Simulation summary

orthorhombic zirconia (Pca21), under biaxial strain of +0.5% in the (010) plane by TASK -> computed smallest direct gap 5.143 eV; vs measured: unstrained ZrO2 (monoclinic, P21/c): smallest direct gap = 5.3 eV (electron energy loss spectroscopy)
tetragonal Ga2Ba (I41/amd) by PET-MAD-S 1.6 (machine-learned potential) (remark: doubtful: the cell is unstable against strain in DFT) -> shear modulus (Hill average) 18.78 GPa, Young's modulus (Hill average) 48.09 GPa, elastic constant C11 48.36 GPa, elastic constant C12 38.74 GPa, elastic constant C13 18.47 GPa, elastic constant C33 81.49 GPa
orthorhombic Mg2BaSeS2 (Immm) by PBEsol -> computed band gap 1.66 eV
Pt4Te3SSe4 (Cm) by rVV10 -> formation energy -0.34 eV per atom
monoclinic Cd3TeS2 (C2) by PET-OMat-S (machine-learned potential) -> volume 25.9 Å³ per atom
BeZnSTe (R3m), +0.8% uniaxial strain along [0001] by HSE06 -> computed smallest direct gap 1.718 eV
hexagonal Ti6BAs2 (P-62m) by LDA -> formation energy -0.90 eV per atom
InGa5BSb7 (R3m) by r2SCAN (remark: without LO-TO splitting) -> highest zone-center phonon 546 cm⁻¹
fluorite cadmium fluoride, -2.25% strain along [111], no Poisson relaxation by GW (G₀W₀@HSE06) -> computed smallest direct gap 7.244 eV; vs measured: unstrained CdF2 (Fm-3m): smallest direct gap = 8.4 eV
LaAg3AuIn (R3m) by MACE-MPA-0 (machine-learned potential) (remark: doubtful: the cell and its end members may not have kept one structure) -> energy of mixing from LaAg4In and LaAu4In in the F-43m structure -19.70 meV/atom
cubic GaFeMn2, under biaxial strain of -1% in the (001) plane by PBEsol+SOC -> magnetic moment 1.50 μB per atom; vs measured: unstrained GaFeMn2 (tetragonal Heusler (D0_22-type), I4/mmm): saturation moment per atom = 0.1775 μB (5 K, magnetometry)
hexagonal SrBaPH (P63mc) by r2SCAN (remark: doubtful) -> hole mass (harmonic mean over directions) 1.991 m_e
In2Ga2NAs3 (R3m) by PBEsol -> volume 22.4 Å³ per atom
rock-salt hafnium carbide (Fm-3m), +0.5% axial strain in the [110] direction by PET-OMat-S (machine-learned potential) -> volume 12.6 Å³ per atom
monoclinic GaInN2 (Cm) by HSE06 -> computed band gap 1.56 eV; vs measured: In0.5Ga0.5N (alloy, wurtzite, P63mc): band gap = 1.75 eV (film, 295 K, optical absorption)
rhombohedral FeMn3Hf2 (R-3m), +2% axial strain in the [0001] direction by HSE06 -> computed band gap 0.00 eV